Calculated properties

WSTe, Sb_Te defect in a sheet, 14.3% Sb-doped / PBE+D3(BJ) / calculated largest gap near E_F 1.212 eV / calculated E_LUMO − E_HOMO 0.000 eV
orthorhombic GeSiO4(010) surface (No. 65), film thickness 9.3 Å / DFT (PBEsol) / IP 7.61 eV
rhombohedral GaS (No. 166) / GLLB-SC / calculated direct band gap 2.553 eV; vs experiment: GaS (3-layer polytype, R-3m): band gap 2.55 eV (film, room-temperature photoluminescence)
rhombohedral Zr4CN3 (No. 166), Sc_Zr defect (next to 3 C and 3 N), 1 in every 16 substituted / r2SCAN+rVV10 (remark: doubtful: it includes the strain energy of another functional's geometry) / substitution energy E_sub -0.15 eV
SbBiSeTe2 (R3m), sheet, 2 layers / PBE+D3(BJ) / mean nearest-neighbor separation 3.013 Å / thickness t measured between outermost atomic centres 17.05 Å / avg. interlayer spacing 9.899 Å
rutile GeO2 (P42/mnm), neutral F interstitial, 24-atom cell, Ge-rich / PBE+D3(BJ) (remark: doubtful: it includes the strain energy of another functional's geometry) / formation energy 3.08 eV
orthorhombic CoNiB (No. 46) / MACE-MPA-0 (machine-learned potential) / lowest Γ-point phonon frequency excluding acoustic modes (imaginary reported as negative) 137.1 cm^-1
delta-AuSn (No. 194) / PET-OMat-S (machine-learned potential) / atomic volume 23.9 A^3/atom; vs experiment: volume 22.35 Å³/atom (diffraction)
triclinic Ge2SeS3 (No. 1) / DFT-LDA (remark: doubtful: it includes the strain energy of another functional's geometry) / GeSe2–GeS2 mixing energy (Fdd2 endmembers as reference) -5.150 meV per atom
trigonal InGaP2 (No. 156) / HSE06@PBE / calculated direct band gap 1.183 eV; vs experiment: InGaP2 (alloy, F-43m): band gap 1.9 eV (295 K)
tetragonal Fe2Co3Al (No. 123) / PET-OMat-S (machine-learned potential) / atomic volume 11.6 A^3/atom
YInAlGaO6 (R3) / DFT (PBEsol) / harmonic mean of the directional hole effective masses 1.845 m₀ / YInGa2O6–YInAl2O6 mixing energy (R3 endmembers as reference) -3.029 meV per atom